Simulation summary

FeC2N2S2 in C2/m | rev-vdW-DF2 | theoretical E_gap: 0.00 eV [experiment: band gap = 3.2 eV (powder, diffuse reflectance)]
Y2C2IBr, nanosheet, -1% uniaxial strain along a shortest lattice vector | PBE | theoretical E_gap: 0.00 eV
TiMo in R-3m | r2SCAN | electronic density of states near the Fermi level (within about 0.2 eV): 1.155 states/eV per atom | Fermi-surface average of vF: 4.228 10⁵ m/s | relative total energy (C2/m phase taken as zero): 113.4 meV per atom
CsRbAgInCl6 in F-43m | HSE06@PBE | theoretical smallest direct gap: 2.244 eV
Ga3InO6 in Cm | SevenNet-l3i5 (machine-learned potential) | average volume per atom: 11.8 Å³ per atom
MgAs2O6 in Cmmm | MACE-MPA-0 (machine-learned potential) | average volume per atom: 10.2 Å³ per atom
GeTi3O8 in P-4m2 | PBE | density: 4.114 g cm⁻³ | mean nearest-neighbour distance: 1.930 angstrom | a: 3.767 angstrom | c-axis lattice parameter: 9.788 angstrom | mean distance d_avg of the 6 nearest atoms from the Ge site: 1.923 angstrom
HfTi2O5 in Cm | LDA (remark: doubtful: it includes the strain energy of another functional's geometry) | E_form: -3.42 eV atom⁻¹
InScN2 in R-3m, +1.5% uniaxial strain along [0001], other dimensions held | PBEsol0 | theoretical E_gap: 3.51 eV
hexagonal diamond (carbon), +0.8% biaxial strain in the (0001) plane | PBE | hole effective mass (harmonic mean over directions): 0.459 m_0 | total energy per atom referenced to zero strain: 2.744 meV per atom | ⟨σ∥⟩ (tension positive): 9.876 GPa [experiment: unstrained C (diamond, Fd-3m): hole mass = 0.75 m_e (298 K)]
InAuNiZr2 in Cmmm, +1.2% shear strain between [001] and [010] | PBE | theoretical E_gap: 0.00 eV
Al2AsPO8 in I-4 | HSEsol | theoretical E_gap: 6.56 eV